tetragonal BeLiO4V [I-4, #82]; r2SCAN meta-GGA (remark: without LO-TO splitting); highest zone-center phonon: 890 cm-1
cubic Si3Sn5 [P-43m, #215]; SOGGA (remark: without LO-TO splitting); highest zone-center phonon: 330 cm-1
trigonal AlF6LiRb2 [P-3m1, #164]; DFT (PBEsol) (remark: without LO-TO splitting); highest zone-center phonon: 686 cm-1
tetragonal GaLiSe2 [I-42d, #122]; DFT (PBEsol) (remark: without LO-TO splitting); highest zone-center phonon: 341 cm-1
rhombohedral Cu2InN [R-3m, #166]; SevenNet-l3i5 (machine-learned potential) (remark: without LO-TO splitting); highest zone-center phonon: 297 cm-1
trigonal Al3As6Ga2In [P3m1, #156]; DFT (PBEsol) (remark: without LO-TO splitting); highest zone-center phonon: 373 cm-1
MgCoGe [P4/nmm]; DFT-LDA (remark: without LO-TO splitting); highest zone-center phonon: 310 cm-1
triclinic Ag2CaS3SeSi [P1, #1]; r2SCAN meta-GGA (remark: without LO-TO splitting); highest zone-center phonon: 511 cm-1
tetragonal BiGaO2S [P4mm, #99]; SevenNet-l3i5+D3(BJ) (machine-learned potential) (remark: without LO-TO splitting); highest zone-center phonon: 500 cm-1
tetragonal C2Cr2Sr [I4/mmm, #139]; HSE06 hybrid DFT (remark: without LO-TO splitting); highest zone-center phonon: 579 cm-1
hexagonal AuCa2CuP2 [P-6m2, #187], +1% equibiaxial strain in (10-10), other strain components zero; HSE06 hybrid DFT (remark: without LO-TO splitting); highest zone-center phonon: 276 cm-1
tetragonal AgTi2 [I4/mmm, #139], -2% strain applied along the [100] axis; EAM (force field) (remark: without LO-TO splitting); highest zone-center phonon: 242 cm-1
tetragonal Ba4CdMg [P4/mmm, #123]; r2SCAN meta-GGA (remark: without LO-TO splitting); highest zone-center phonon: 160 cm-1
rhombohedral CdSeTe4Zn4 [R3m, #160]; HSE06 hybrid DFT (remark: without LO-TO splitting); highest zone-center phonon: 219 cm-1
tetragonal Ga5In2P7 [I-4m2, #119]; PET-OMAD-S (machine-learned potential) (remark: without LO-TO splitting); highest zone-center phonon: 364 cm-1
tetragonal NbO4Y [I41/a, #88]; DFT (PBEsol) (remark: without LO-TO splitting); highest zone-center phonon: 786 cm-1 [measured: NbO4Y (M fergusonite (monoclinic), C2/c): highest zone-centre phonon 815 cm⁻¹ (powder, Raman-active modes only, Raman spectroscopy)]
rhombohedral AuCdNiSr [R3m, #160], +4.5% (11-20) biaxial strain; SevenNet-l3i5 (machine-learned potential) (remark: without LO-TO splitting); highest zone-center phonon: 180 cm-1
Pt2Co5NiGe4 [Fmm2]; DFT (PBEsol) (remark: without LO-TO splitting); highest zone-center phonon: 344 cm-1
Cs3OI [Pm-3m], on the lattice of Rb3OI; SevenNet-0 (machine-learned potential) (remark: without LO-TO splitting); highest zone-center phonon: 158 cm-1
rhombohedral AsIn5P4 [R3m, #160]; PET-OMat-S (machine-learned potential) (remark: without LO-TO splitting); highest zone-center phonon: 314 cm-1
orthorhombic GeO2 [Ima2, #46]; r2SCAN meta-GGA (remark: without LO-TO splitting); highest zone-center phonon: 1002 cm-1 [measured: GeO2 (rutile-type, P42/mnm): highest zone-centre phonon 873 cm⁻¹ (300 K, micro-Raman spectroscopy)]
tetragonal PtSi3Sr [I4mm, #107]; PET-OMAD-S (machine-learned potential) (remark: without LO-TO splitting); highest zone-center phonon: 378 cm-1
tetragonal AlCo2Ni [P4/mmm, #123]; DFT (PBEsol) (remark: without LO-TO splitting); highest zone-center phonon: 357 cm-1
monoclinic Hf2S3Se [Pm, #6]; rVV10 (remark: without LO-TO splitting); highest zone-center phonon: 311 cm-1